First-principles data

Formula & Symmetry & System & Theory & Remark & Calculated energy band gap [eV] & measured \\
\hline
In8AlGaP6As4 & P1 & - & HSE06@PBE & - & 0.88 & - \\
VNiSi & F$\bar{4}$3m & (110) slab, 7.8 Å film & PBE & doubtful: the gap is so narrow that the bands may be crossed or inverted & 0.03 & - \\
Na4H3F & P4/mmm & (110) surface, 7.2 Å film & HSE06@PBE & - & 4.34 & - \\
MoCrO$_{5}$S & Pm & - & HSEsol & - & 2.16 & - \\
RbCd$_{4}$As$_{3}$ & R$\bar{3}$m & - & PBE & - & 0.00 & - \\
L21 TiAlRu$_{2}$ & - & (110) slab, 8.5 Å film & PBEsol & - & 0.00 & - \\
InZrCN & P4/mmm & (110) slab, 7.0 Å film & PBE & - & 0.00 & - \\
In$_{4}$SbAs$_{3}$ & P$\bar{4}$3m & - & mBJ & doubtful: the gap is so narrow that the bands may be crossed or inverted & 0.13 & - \\
CdIn3 & P63/mmc & - & PBEsol & - & 0.00 & - \\
In$_{3}$P$_{2}$As & I$\bar{4}$m2 & (100) slab, 8.5 Å film & HSE06@PBE & - & 1.59 & - \\
C40 TaSi$_{2}$ & - & (0001) slab, 4.4 Å film & PBEsol & - & 0.00 & bulk TaSi2 (P6422): band gap 0 eV (a metal, no gap) \\
low quartz (SiO$_{2}$) & - & (0001) slab, 5.5 Å film & PBEsol & - & 3.45 & bulk SiO2 (quartz, P3121): band gap 9.0 eV (approximate) \\
Rb$_{2}$SbCl$_{6}$ & Fm$\bar{3}$m & - & optB88-vdW & - & 0.00 & - \\
BeZnO2 & P3m1 & (11-20) surface, 5.9 Å film & HSE06@PBE & - & 4.32 & - \\
ZnO & F-43m & - & PBE0@PBE & - & 3.09 & band gap 3.27 eV (zinc blende) \\
TiClF & P6$_{3}$/mmc & (11$\bar{2}$0) slab, 8.1 Å film & r2SCAN & - & 0.45 & - \\
LiAl$_{5}$O$_{8}$ & Pmna & - & HSEsol & - & 6.85 & - \\
CdZnS$_{2}$ & P3m1 & (11$\bar{2}$0) slab, 7.9 Å film & PBE & - & 2.20 & - \\
Ga$_{2}$AlP$_{3}$ & I$\bar{4}$m2 & - & PBEsol & - & 1.47 & - \\
Cu$_{2}$NiSn & P2$_{1}$/m & (010) slab, 8.6 Å film & PBEsol & - & 0.00 & - \\
hexagonal CdTe & - & (10$\bar{1}$0) slab, 7.9 Å film & MS2 & - & 1.59 & CdTe (P63mc): band gap 1.47 eV (film, UV-Vis absorption) \\
CoSi2 & - & (111) film, about 12 Å thick, with V for the outermost Si & PBE & - & 0.00 & - \\
1T-GeI$_{2}$ & - & - & rev-vdW-DF2 & - & 1.87 & band gap 2.59 eV (optical measurement) \\
beta-BaZn$_{2}$As$_{2}$ & I4/mmm & - & AM05 & - & 0.00 & band gap 0.23 eV (tetragonal ThCr2Si2-type (beta), ceramic, four-probe dc conductivity) \\